| compound | space group | theory | remark | bulk over shear modulus | longitudinal sound speed [km/s] | transverse sound speed [km/s] | mean sound speed [km/s] | Debye temperature [K] | minimum lattice thermal conductivity [W/(m K)] | expt. |
|---|---|---|---|---|---|---|---|---|---|---|
| Ba$_3$Ta$_2$MoO$_9$ | P$\bar{3}$m1, trigonal | r2SCAN+U | metallic, and in good metals electrons carry most of the heat | 1.80 | 6.15 | 3.48 | 3.87 | 479 | 1.3 | - |
| ScZr$_3$Ni$_2$ | Pmc2$_1$, orthorhombic | r²SCAN | metallic, and in good metals electrons carry most of the heat | 2.81 | 4.88 | 2.40 | 2.69 | 300 | 0.75 | - |
| La$_8$Zn$_2$Ge | C2/m, monoclinic | r²SCAN | metallic, and in good metals electrons carry most of the heat | 3.00 | 2.77 | 1.33 | 1.50 | 142 | 0.31 | - |
| La4YGa5 | P4/mmm | r²SCAN | metallic, and in good metals electrons carry most of the heat | 2.04 | 3.91 | 2.13 | 2.38 | 239 | 0.52 | - |
| Ca$_2$ZrRh$_3$ | Cmmm, orthorhombic | r²SCAN | metallic, and in good metals electrons carry most of the heat | 2.41 | 4.61 | 2.38 | 2.67 | 298 | 0.74 | - |
| Co$_2$AlB$_2$ | Cmmm, orthorhombic | r²SCAN | metallic, and in good metals electrons carry most of the heat | 1.93 | 7.86 | 4.35 | 4.85 | 698 | 2.2 | - |
| Hf$_2$Ni$_7$ | C2/m, monoclinic | r²SCAN | metallic, and in good metals electrons carry most of the heat | 2.43 | 5.31 | 2.74 | 3.07 | 394 | 1.1 | - |
| C$_{12}$H$_{10}$ClNO$_2$Ru | P$\bar{1}$, triclinic | r2SCAN+rVV10 | - | 2.35 | 3.42 | 1.78 | 1.99 | 276 | 0.84 | - |
| CdS | R3m | r2SCAN+rVV10 | - | 3.93 | 4.20 | 1.83 | 2.06 | 210 | 0.51 | CdS (P63mc): longitudinal speed of sound 4.5 km/s (single crystal, 300 K, piezoelectrically active mode); CdS (hexagonal, P63mc): Debye temperature 215 K; CdS (hexagonal, class 6mm, P63mc): transverse speed of sound 1800 m/s (piezoelectrically stiffened shear mode v4D) |
| ScGa$_2$Ge | P4/mmm, tetragonal | r²SCAN | metallic, and in good metals electrons carry most of the heat | 2.71 | 4.51 | 2.24 | 2.52 | 290 | 0.75 | - |
| CrF$_4$ | P2$_1$/c, monoclinic | r2SCAN+U+rVV10 | - | 1.24 | 4.50 | 2.80 | 3.09 | 407 | 1.1 | - |
| Ba$_2$Ag$_2$SbP | P$\bar{6}$m2, hexagonal | r2SCAN+rVV10 | - | 1.63 | 3.86 | 2.24 | 2.49 | 243 | 0.50 | - |
| LiInMo$_3$O$_8$ | P3m1, trigonal | r2SCAN+U | - | 2.05 | 7.11 | 3.87 | 4.31 | 577 | 1.7 | - |
| La$_5$Ir$_4$Sn$_{10}$ | P4/mbm, tetragonal | r²SCAN | metallic, and in good metals electrons carry most of the heat | 2.27 | 4.01 | 2.11 | 2.36 | 240 | 0.54 | - |
| Mn$_2$ZnGa$_2$ | C2/m, monoclinic | r²SCAN | metallic, and in good metals electrons carry most of the heat | 2.03 | 4.21 | 2.30 | 2.56 | 305 | 0.78 | - |
| Ba$_2$CaO$_3$ | P$\bar{3}$m1, trigonal | r²SCAN | - | 1.99 | 5.10 | 2.80 | 3.12 | 350 | 0.85 | - |
| α-Ga$_2$O$_3$ | - | r²SCAN | - | 2.27 | 7.60 | 4.01 | 4.48 | 627 | 1.9 | Ga2O3 (C2/m): Debye temperature 562 K (single crystal, from elastic constants measured by resonant ultrasound spectroscopy) |
| SrZnIn$_2$ | Cmcm, orthorhombic | r²SCAN | metallic, and in good metals electrons carry most of the heat | 1.60 | 3.68 | 2.15 | 2.38 | 238 | 0.50 | - |
| CoIn$_2$SnO$_6$ | R3, rhombohedral | r2SCAN+U | - | 2.57 | 6.14 | 3.10 | 3.48 | 452 | 1.3 | - |
| BaSr$_2$Ag$_2$Sn$_2$ | R$\bar{3}$m, rhombohedral | r²SCAN | metallic, and in good metals electrons carry most of the heat | 1.51 | 3.28 | 1.94 | 2.15 | 200 | 0.39 | - |
| Y$_5$Zn | C2/m, monoclinic | r²SCAN | metallic, and in good metals electrons carry most of the heat | 1.54 | 4.12 | 2.43 | 2.69 | 258 | 0.52 | - |
| Y$_3$Pd$_2$Sn$_4$ | C2/m, monoclinic | r²SCAN | metallic, and in good metals electrons carry most of the heat | 2.23 | 3.96 | 2.10 | 2.35 | 242 | 0.55 | - |
| Ca$_2$Pd$_7$ZnP$_3$ | I$\bar{4}$m2, tetragonal | r²SCAN | metallic, and in good metals electrons carry most of the heat | 3.01 | 4.98 | 2.39 | 2.69 | 313 | 0.83 | - |
| Ca2LaAgSe4 | P2/m | r2SCAN+rVV10 | - | 2.07 | 4.29 | 2.32 | 2.59 | 260 | 0.57 | - |
| C$_9$H$_9$Br$_2$CuN$_2$ | C2/m, monoclinic | r2SCAN+rVV10 | - | 2.43 | 3.22 | 1.66 | 1.86 | 248 | 0.73 | - |
| Cs$_3$Tl$_2$Br$_7$ | I4/mmm, tetragonal | r2SCAN+rVV10 | metallic, and in good metals electrons carry most of the heat | 3.30 | 2.40 | 1.11 | 1.25 | 109 | 0.22 | - |
| Bi$_2$MnInO$_6$ | P1, triclinic | r2SCAN+U | - | 1.99 | 4.26 | 2.34 | 2.60 | 324 | 0.87 | - |
| LaAgP4O12 | P2_1/c, #14 | r²SCAN | - | 1.70 | 4.82 | 2.77 | 3.07 | 384 | 1.0 | - |
| Mg$_3$PdZn$_2$ | Cmmm, orthorhombic | r²SCAN | metallic, and in good metals electrons carry most of the heat | 1.99 | 4.81 | 2.64 | 2.94 | 343 | 0.86 | - |
| pyrophanite (MnTiO3) | R-3 | r2SCAN+U | - | 2.55 | 7.65 | 3.88 | 4.35 | 584 | 1.7 | - |
| MnInAlF6 | P312 | r2SCAN+U | - | 3.42 | 3.97 | 1.82 | 2.05 | 242 | 0.67 | - |
| C$_{10}$H$_6$Cl$_6$CoN$_2$ | P$\bar{4}$b2, tetragonal | r2SCAN+rVV10 | - | 2.11 | 3.64 | 1.96 | 2.19 | 275 | 0.75 | - |